rSCAN predicts that HfSn3O8 [C2/m] (remark: doubtful: it includes the strain energy of another functional's geometry) has a formation energy of -2.44 eV atom⁻¹.
GGA-PBE gives substitutional Cd on the Al site in ordered AlP₀.₅Sb₀.₅ [P4̄m2] (1 in 16) an a-axis lattice constant of 4.120 Å, a c of 5.972 Å, a doped-site bond distance d_avg, averaged over the 4 nearest neighbours of 2.683 Å and a ΔV/V (per-atom volumes) of 0.830 %.
Measurements on CdTe (F-43m) find a volume of 34.01 Å³/atom (diffraction). r²SCAN gives wurtzite CdTe [P63mc] a cell volume per atom of 35.3 Å3/atom.
GGA-PBE predicts that AuCuIn₂ [P3̄m1] has a mean density of states in a window of roughly ±0.4 eV centred on EF of 0.411 states/eV per atom.
r²SCAN+rVV10 predicts that substitutional Fe on the Ga site in wurtzite GaN (1 in 24) has a substitution energy of 1.67 eV.
GGA-PBEsol gives the (001) facet of scheelite-type PbWO₄ [I4₁/a] (6.0 Å film) an EA of 3.77 eV.
GGA-PBE gives the (112̄0) facet of Ge₃SSeTe [P3m1] (7.9 Å film) (remark: doubtful: it includes the strain energy of another functional's geometry) a surface energy σ of 0.11 J m⁻².
vdW-DF2 gives the (112̄0) facet of ordered In₀.₅Ga₀.₅N [P3m1] (6.7 Å film) an EA of 4.85 eV.
As measured, K4HgAs2 (R-3m) has a = 5.763, c = 27.696 Å (diffraction). GGA-PBEsol predicts that K₄HgAs₂ [R3̄m] has an a-axis lattice constant of 5.713 Å, a c of 27.71 Å, a theoretical density of 3.223 g/cc, an average nearest-neighbor distance of 2.980 Å and an average As nearest-neighbor distance of 2.487 Å.
PET-OMAD-S (machine-learned potential) predicts that Al4B4N4AsP3 [P-6m2] (remark: doubtful: it includes the strain energy of another functional's geometry) has a formation energy of -0.38 eV atom⁻¹.
WC gives a (0001)-cut slab of Au₂Ag (about 14 Å thick ({111} on the underlying cubic axes)) a calculated VBM–CBM gap of 0.00 eV.
PBE+D3(BJ) gives a neutral lattice vacancy in Se [P3₁21] (27-atom cell) (remark: doubtful: the moment doesn't fit the electron count, so bands are partly filled on this k-mesh) a total magnetization of the cell of 0.523 Bohr magnetons and a largest on-site spin moment of 0.071 Bohr magnetons.
r²SCAN predicts that substitutional In on the Ga site (14-fold site) in Li₂RhPtGa₄ [R3̄m] (under +2% of biaxial strain in the (0001) plane ({111} on the underlying cubic axes), 1 in 16) has a mean density of states in a window of roughly ±0.4 eV centred on EF of 0.318 states/eV per atom.
Measurements on HfO2 (phase not stated) find an electron affinity of 2.7 eV. GGA-PBEsol gives the (100) facet of o-HfO₂ [Pca2₁] (10.4 Å film) (remark: doubtful: a label or description may not fit the structure that was computed) an EA of 3.08 eV.
HSE06@PBE predicts that the (010) facet of ordered Ge₀.₅Si₀.₅O₂ [Cmmm] (12.3 Å film) has a calculated VBM–CBM gap of 4.05 eV.
GGA-PBEsol gives the (010) facet of InGa₅As₆ [Cm] (18.2 Å film) an average nearest-neighbor distance of 2.467 Å, a slab thickness between the outermost nuclei of 17.11 Å and a shortest interatomic distance d_min of 2.432 Å.